DFT results

Calculations on Ba3Y4O9 in R3, rhombohedral with HSE06 yield a calculated smallest direct gap of 4.930 eV. In experiments on Ba3Y4O9 (R3), the band gap is 5.59 eV (powder, diffuse reflectance). With PBEsol, we obtain for Rh2CdZn3 in Cmmm an elastic Debye temperature of 334.5 K. Calculations on Ga2STe2 in Imm2, orthorhombic (at 4 GPa) with LDA yield a calculated band gap of 0.6 eV. With PBEsol, we obtain for WAu6Sn in P4/mmm a bulk modulus of 156 GPa. Calculations on Mo2WH3 in Cmcm, orthorhombic with HSE06 yield a calculated band gap of 0.0 eV. With PBEsol, we obtain for Y2ScInN4 in Pmmm, orthorhombic a volume of 13 Å³ per atom. With PET-OMat-S (machine-learned potential), we obtain for Ti2GaN in R-3m, rhombohedral an elastic constant C44 of 79.91 GPa, a Poisson's ratio (Hill average) of 0.257, a longitudinal speed of sound in a polycrystal of 6.686 km/s, a transverse speed of sound in a polycrystal of 3.825 km/s and an elastic Debye temperature of 535.5 K. Calculations on TiZrSe3Te in P3m1, trigonal with rVV10 yield a lowest optical phonon at the zone centre (negative if imaginary) of 26.62 cm⁻¹. With r2SCAN, we obtain for palladium diantimonide (PdSb2) in Pnnm, orthorhombic (uniaxial [010] strain of +1.2%) a density of states within about 0.2 eV of the Fermi level of 0.371 states/eV per atom, an energy relative to the unstrained cell of 1.558 meV/atom and a uniaxial stress, positive in tension of 1.660 GPa. Calculations on TiIr in Cmcm, orthorhombic with HSE06 yield a bulk modulus of 254 GPa. With r2SCAN, we obtain for Ti4Co3Cu in Pmmm (remark: doubtful) a lowest optical phonon at the zone centre (negative if imaginary) of 61.66 cm⁻¹. Calculations on HfZr2Ru3 in P4/mmm, tetragonal (uniaxial [001] strain of -4.5%) with OFR2 yield a volume of 16 Å³ per atom. Calculations on Nb3TiC2N2 in Pmm2, orthorhombic (with the lattice vectors of Nb3VC2N2) with HSE12+SOC yield a density of states within about 0.2 eV of the Fermi level of 0.284 states/eV per atom. Calculations on orthorhombic germanium monosulfide in Pnma, orthorhombic (+4.5% shear, axes [010] and [100]) with BEEF-vdW (remark: without LO-TO splitting) yield a highest zone-center phonon of 326 cm⁻¹. With r2SCAN, we obtain for LaAl3C3 in P63/mmc, hexagonal a density of 4.517 g/cm³, a mean distance to the nearest neighbour of 2.133 Å, a lattice constant a of 3.481 Å, a lattice constant c of 17.93 Å and a mean distance from the La site to its 6 nearest neighbours of 2.703 Å. Calculations on Ca2Mg4Te5S in C2/m, monoclinic with DSH yield a calculated band gap of 2.1 eV.